First-principles data

Formula	Space group	Case	Functional	Remark	Result	experimental value
LuCr4Al8	I4/mmm	-	GGA-PBEsol	-	electronic DOS in a window of about ±0.4 eV centered on the Fermi energy 0.745 states/eV per atom	-
tetragonal CuPd₉Pt₂	P4/mmm, No. 123	Cd atom occupying a Pd lattice site (site 4 of 4), x_Cd = 5.56%	GGA-PBEsol	-	electronic DOS in a window of about ±0.4 eV centered on the Fermi energy 1.348 states/eV per atom	-
hexagonal AlAu	P6̄m2, No. 187	Ge atom occupying an Al lattice site, 1 out of 12	N12	-	substitution energy 0.70 eV	-
trigonal Mo₃W₂Ta₂P₇	P3m1, No. 156	neutral Ta self-interstitial, supercell of 56 atoms	HSE	-	electronic DOS in a window of about ±0.4 eV centered on the Fermi energy 0.309 states/eV per atom	-
Cd3ZnS4	P3m1	Ga substituting for Zn (site 1 of 2), 1 in 6	HSE	doubtful: the k-mesh, or the interpolation on it, may be too coarse	calculated largest gap near EF 1.294 eV	-
hexagonal AlCu₅	P6̄2m, No. 189	(101̄0) surface plane, film 7.6 angstroms in thickness	GGA-PBEsol	-	surface formation energy 1.90 J/m2	-
tetragonal Ir₂MnMo	P4/mmm, No. 123	-	r²SCAN-L	doubtful	electronic DOS in a window of about ±0.4 eV centered on the Fermi energy 0.651 states/eV per atom; spin polarization around the Fermi energy -12.13 %; maximum local spin moment 2.153 Bohr magnetons	-
Mg5AgIn4	P4/mmm	(110) surface, 9.2 Å film	LDA	-	electron work function 3.84 eV	-
orthorhombic SnAl₂LaSi	Cmcm, No. 63	-	r²SCAN	-	formation enthalpy -0.29 eV/atom	-
orthorhombic Ta₅Si₃	Fmmm, No. 69	Cd atom occupying a Si lattice site (10-fold site), 1 out of 12	HSE	-	electronic DOS in a window of about ±0.4 eV centered on the Fermi energy 0.254 states/eV per atom	-
tetragonal FeMnBaP₂	I4̄m2, No. 119	-	GGA-PBEsol	without LO-TO splitting	ω_max(Γ) 424 1/cm	-
orthorhombic ZnCdSe₂	Pmn2₁, No. 31	(100) surface plane, film 8.2 angstroms in thickness	r²SCAN	-	calculated bandgap 2.23 eV	bulk ZnCdSe2 (alloy, F-43m): band gap = 2.1 eV (experimental value quoted from Adachi's 2009 compilation)